First-principles data

r²SCAN+D3(BJ) predicts that a Zn-for-Ga substitution in gallium(II) sulfide (space group R3̄m) (biaxial ε∥ = +2.4% on (0001), doping level 1/14) has a calculated width of the largest electronic gap close to EF of 1.193 eV and a calculated HOMO-LUMO gap of 0.000 eV. Experiment gives GaS (3-layer polytype, R-3m) a band gap of 2.55 eV (film, room-temperature photoluminescence).